First-principles data

formula  symmetry  case  experiment  method  remark  result
Cs<sub>2</sub>SbTl  Imm2, No. 44  (100)-oriented surface, t<sub>film</sub> = 9.2 Å  -  r2SCAN  -  nearest-neighbor distance averaged over all atoms 3.318 Å; vertical distance between the film's topmost and bottommost nuclei 9.521 Å; shortest interatomic distance d<sub>min</sub> 2.783 Å
Li5NbO5  C2/c  neutral O vacancy (site 3 of 3), 44-atom cell, from the pure elements  -  LDA  doubtful: it includes the strain energy of another functional's geometry  defect formation enthalpy ΔH<sub>f</sub> 6.55 eV
MoOICl3  P1  -  -  vdW-DF3-opt2  doubtful: the cell and its end members may not have kept one structure  ΔE<sub>mix</sub> vs. I4 MoOCl<sub>4</sub> and I4 MoOI<sub>4</sub> 7.918 meV atom⁻¹
1T-palladium diselenide  P-3m1, No. 164  (11-20)-oriented surface, t<sub>film</sub> = 7.5 Å  PdSe2 (puckered pentagonal layered, Pbca): work function = 4.88 eV (film, 20 layers, Kelvin probe force microscopy)  r2SCAN+rVV10  -  vacuum work function 4.86 eV
HfZrTi2N4  R-3m  neutral H interstitial, 32-atom cell  -  optB88-vdW  -  density of states N(E) averaged over approximately E<sub>F</sub> ± 0.4 eV 0.386 states/eV per atom
KICl<sub>2</sub> (potassium iododichloride)  P6<sub>3</sub>/mmc, No. 194  sodium substitutional on potassium (Na<sub>K</sub>), 1 in every 8 substituted  -  PET-OMAD-S (machine-learned potential)  -  substitutional energy 0.45 eV
As<sub>4</sub>B<sub>2</sub>GaIn  P1, No. 1  (010)-oriented surface, t<sub>film</sub> = 9.2 Å  -  HISS  doubtful: it includes the strain energy of another functional's geometry  specific surface energy 0.61 J m⁻²
B<sub>4</sub>GaP<sub>4</sub>Sb  I-4, No. 82  silicon substitutional on phosphorus (Si<sub>P</sub>), 1 in every 16 substituted  -  HSE06  -  calculated widest band gap in the vicinity of the Fermi level 1.466 eV; calculated HOMO-LUMO energy gap ΔE<sub>HL</sub> 0.000 eV
Cl<sub>2</sub>IRbSn  P-1, No. 2  neutral chlorine vacancy (V<sub>Cl</sub>), 30-atom supercell  -  HSE06  -  calculated widest band gap in the vicinity of the Fermi level 1.301 eV; calculated HOMO-LUMO energy gap ΔE<sub>HL</sub> 1.173 eV; total spin moment per cell 1 μ_B; maximum local spin moment 0.193 μ_B
SrSnS2  P21/m  (100) surface, 4.2 Å film  -  HSE06  -  nearest-neighbor distance averaged over all atoms 2.698 Å; vertical distance between the film's topmost and bottommost nuclei 2.169 Å; shortest interatomic distance d<sub>min</sub> 2.655 Å
IScTe  Pmmn, No. 59  freestanding sheet, layer count 1  -  HSE06+D3  -  nearest-neighbor distance averaged over all atoms 2.897 Å; thickness d from the bottommost to the topmost atom 6.389 Å; unit cell dimension a 4.083 Å; unit-cell edge length b 5.804 Å
Nb2Ru6B  Fm-3m  (111) surface, 18.2 Å film  -  PBEsol  -  specific surface energy 3.01 J m⁻²